First-principles data

C15 GdFe2 was studied in HSEsol, where its net spin moment equals 1.06 μB/atom. In experiments on GdFe2 (Fd-3m), the saturation moment per atom is 1.309 μB (polycrystal, 5 K, SQUID magnetometry).